{"compound": "Li2BeGeSe4", "space_group": "I-4", "method": "DFT-PBEsol", "density [g/cm³]": 3.984, "mean distance to the nearest neighbour [Å]": 2.324, "lattice constant a [Å]": 5.836, "lattice constant c [Å]": 10.07, "mean distance from Li to its 4 nearest neighbours [Å]": 2.546}
{"compound": "W2S2SeTe", "space_group": "P3m1", "system": "Bi substituting for Te (site 2 of 2), 1 in 6", "method": "vdW-DF3-opt2", "substitution energy [eV]": 1.08}
{"compound": "rocksalt YN", "system": "Ir incorporated on the Y sublattice, sublattice concentration 1/16", "method": "DFT (r2SCAN)", "substitution energy [eV]": 5.85}
{"compound": "orthorhombic YZn₄Ga₂", "space_group": "Cmmm", "system": "(1 1 0) slab, d_slab = 3.9 Å", "method": "DFT (r2SCAN)", "remark": "doubtful", "work function [eV]": 4.29}
{"compound": "Ti2RuAu", "space_group": "P4/mmm", "method": "PET-OMat-S (machine-learned potential)", "shear modulus (Hill average) [GPa]": 52.75, "Young's modulus (Hill average) [GPa]": 143.0, "elastic constant C11 [GPa]": 253.3, "elastic constant C12 [GPa]": 113.0, "elastic constant C13 [GPa]": 139.5, "elastic constant C33 [GPa]": 196.7}
{"compound": "cubic Tl₂ReCl₆", "space_group": "Fm-3m", "system": "(1 1 1) slab, d_slab = 11.2 Å", "method": "DFT-PBEsol", "remark": "not the ground state", "net moment [μB/atom]": 0.33}
{"compound": "tetragonal AcZn₂VN₄", "space_group": "I-42m", "system": "neutral antisite Zn on the N sublattice, 32-atom host supercell", "method": "DFT (r2SCAN)", "largest shift of a host atom [Å]": 1.250}
{"compound": "tetragonal V₂MoSi", "space_group": "P4₂/mmc", "method": "r²SCAN+rVV10", "remark": "doubtful: the average over energy may be far from the value at the Fermi level itself, and can even change the other way", "density of states within about 0.4 eV of the Fermi level [states/eV per atom]": 0.735}
{"compound": "GdNiO3", "space_group": "Pnma", "method": "DFT-PBEsol", "lattice constant a [Å]": 5.453, "lattice constant b [Å]": 7.410, "lattice constant c [Å]": 5.202, "density [g/cm³]": 8.340, "mean distance to the nearest neighbour [Å]": 1.996, "shortest distance between two atoms [Å]": 1.912, "experiment": "a = 5.49, b = 7.512, c = 5.26 Å (powder, 303 K, synchrotron X-ray diffraction, on the paper's own axes)"}
{"compound": "Cd4Se3Te", "space_group": "R3m", "system": "(11-20) surface, 8.7 Å film", "method": "DFT (r2SCAN)", "electron affinity [eV]": 4.11}
{"compound": "tetragonal Hf₂Zr₃C₂N₃", "space_group": "I4/mmm", "method": "PET-OMat-S (machine-learned potential)", "shear modulus (Hill average) [GPa]": 157.1, "Young's modulus (Hill average) [GPa]": 386.1, "elastic constant C11 [GPa]": 441.1, "elastic constant C12 [GPa]": 164.1, "elastic constant C13 [GPa]": 108.5, "elastic constant C33 [GPa]": 492.2}
{"compound": "NiSi2", "space_group": "Fm-3m", "system": "Mo substituting for Ni, 1 in 16", "method": "r²SCAN+rVV10", "remark": "doubtful", "density of states within about 0.4 eV of the Fermi level [states/eV per atom]": 0.266}
{"compound": "tetragonal ZrGeO₄", "space_group": "I4₁/a", "method": "r²SCAN-L", "calculated widest gap near the Fermi level [eV]": 4.161, "calculated gap between filled and empty levels [eV]": 4.161}
{"compound": "orthorhombic Mn₂Pt₆Ni", "space_group": "Fmmm", "system": "(0 0 1) slab, d_slab = 17.4 Å", "method": "DFT (LDA)", "remark": "not the ground state; doubtful: it includes the strain energy of another functional's geometry", "surface energy [J/m2]": 2.59}
{"compound": "Mg2LaPt2", "space_group": "P2/m", "method": "DFT-PBEsol", "density of states within about 0.4 eV of the Fermi level [states/eV per atom]": 0.530}
{"compound": "tetragonal Zn₃Al", "space_group": "P4/mmm", "system": "(1 1 0) slab, d_slab = 7.8 Å", "method": "DFT-PBEsol", "surface energy [J/m2]": 1.09}
{"compound": "Fr₂SnI₄", "system": "(100)-oriented film, ≈9-Å-thick layer with the outermost I substituted by Cl, indices in the ordered crystal's lattice basis", "method": "DFT-PBEsol", "electron affinity [eV]": 3.19}
{"compound": "orthorhombic CoNiInSb", "space_group": "Pmma", "method": "vdW-DF-cx", "density of states within about 0.4 eV of the Fermi level [states/eV per atom]": 0.729, "spin polarisation near the Fermi level [%]": -31.09, "largest spin moment on one atom [μB]": 0.714}
{"compound": "CdIn15Se16", "space_group": "P3m1", "method": "PBEsol+D3", "remark": "doubtful: the moment doesn't fit the electron count, so bands are partly filled on this k-mesh", "calculated gap between filled and empty levels [eV]": 0.000}
{"compound": "tetragonal Pt₂CuZn", "space_group": "I4/mmm", "system": "(1 0 0) slab, d_slab = 5.9 Å", "method": "hybrid DFT (HSE06)", "density of states within about 0.2 eV of the Fermi level [states/eV per atom]": 0.351}
{"compound": "monoclinic Ca₂AgGaN", "space_group": "P2₁/m", "system": "(0 1 0) slab, d_slab = 7.2 Å", "method": "DFT (r2SCAN)", "surface energy [J/m2]": 0.98}
{"compound": "tetragonal Fe₃Co₄Pt", "space_group": "I4/mmm", "system": "neutral antisite Co on the Fe sublattice (14-fold site), 32-atom host supercell", "method": "DFT (r2SCAN)", "mean outward shift of the defect site's first shell of neighbours [Å]": -0.006, "largest shift of a host atom [Å]": 0.013}
{"compound": "monoclinic VNbO₄", "space_group": "C2/c", "system": "(0 1 0) slab, d_slab = 10.0 Å", "method": "r²SCAN+D3(BJ)-ATM", "largest spin moment on one atom [μB]": 1.570}
{"compound": "rhombohedral SrNiCu₂", "space_group": "R-3m", "system": "(10-10) slab, d_slab = 3.6 Å", "method": "DFT (r2SCAN)", "surface energy [J/m2]": 1.38}
{"compound": "orthorhombic MnSbSe₂Br", "space_group": "Pnma", "system": "(0 0 1) slab, d_slab = 12.7 Å", "method": "DFT (r2SCAN)", "remark": "not the ground state", "net moment [μB/atom]": 1.00}
{"compound": "monoclinic AlBiTaNbO₈", "space_group": "P2", "method": "HSE06+BSE", "binding energy of the lowest direct exciton [eV]": 0.473, "energy of the lowest bright exciton [eV]": 3.236, "onset of strong absorption (10 per μm) [eV]": 3.192, "reflectance at 589 nm [%]": 17.84, "refractive index at 589 nm": 2.463}
{"compound": "tetragonal Mn₂Rh₉Ni", "space_group": "P4/mmm", "method": "DFT (r2SCAN)", "remark": "doubtful", "density of states within about 0.4 eV of the Fermi level [states/eV per atom]": 1.180, "spin polarisation near the Fermi level [%]": 37.43, "largest spin moment on one atom [μB]": 3.809}
{"compound": "ScGe", "system": "(001)-oriented film, ~10 Å thick, outermost Sc replaced by Lu", "method": "DFT (LDA)", "density of states within about 0.2 eV of the Fermi level [states/eV per atom]": 0.681}
{"compound": "tetragonal CdHg₂S₃", "space_group": "I-4m2", "system": "neutral Hg-site vacancy, 30-atom host supercell", "method": "DFT (r2SCAN)", "mean outward shift of the defect site's first shell of neighbours [Å]": -0.153, "largest shift of a host atom [Å]": 0.163}
{"compound": "hexagonal TaAl", "space_group": "P6₃/mmc", "system": "(11-20) slab, d_slab = 8.7 Å", "method": "r²SCAN+SOC", "remark": "doubtful", "density of states within about 0.2 eV of the Fermi level [states/eV per atom]": 0.619}
{"compound": "tetragonal Re₈CrFeSi₆", "space_group": "I-42m", "method": "DFT (r2SCAN)", "density [g/cm³]": 13.92, "mean distance to the nearest neighbour [Å]": 2.446, "lattice constant a [Å]": 9.384, "lattice constant c [Å]": 4.785, "mean distance from Cr to its 6 nearest neighbours [Å]": 2.467, "mean distance from Fe to its 6 nearest neighbours [Å]": 2.440}
{"compound": "Au5Cu3Sn8", "space_group": "P-3m1", "system": "neutral Sn-on-Au antisite (site 2 of 3), 48-atom cell, from the pure elements", "method": "hybrid DFT (HSE06)", "remark": "doubtful: it includes the strain energy of another functional's geometry", "defect formation energy [eV]": 1.32}